Simulation summary

HISS+SOC predicts that Au4CuGa [Cmmm] has a computed bandgap energy of 0.00 eV.
HSE12s gives FeRuZn6 [Cmcm] (remark: not the ground state) a computed bandgap energy of 0.00 eV.
DFT (r2SCAN) predicts that AgF2 [I4/mcm] has a computed bandgap energy of 0.18 eV. Experimentally, AgF2 (alpha-AgF2, Pbca) has a band gap of 2.2 eV (ceramic, spectroscopic ellipsometry).
HSE06+D3(BJ) predicts that InGa2TeSSe [Cm] has a computed bandgap energy of 1.47 eV.
MS0 gives the (101) surface of MnGe2 [I4/mcm] (13.2 Å film) a computed bandgap energy of 0.00 eV.
DFT (LDA) gives an isolated sheet of KSnFBr2 [P21/m] (1L nanosheet) a computed bandgap energy of 2.95 eV.
TASK predicts that MgHgZn6S4Se4 [Fmm2] has a computed bandgap energy of 2.55 eV.
PBEsol+D3(BJ) gives CdHgZn2Te4 [Cm] a computed bandgap energy of 0.50 eV.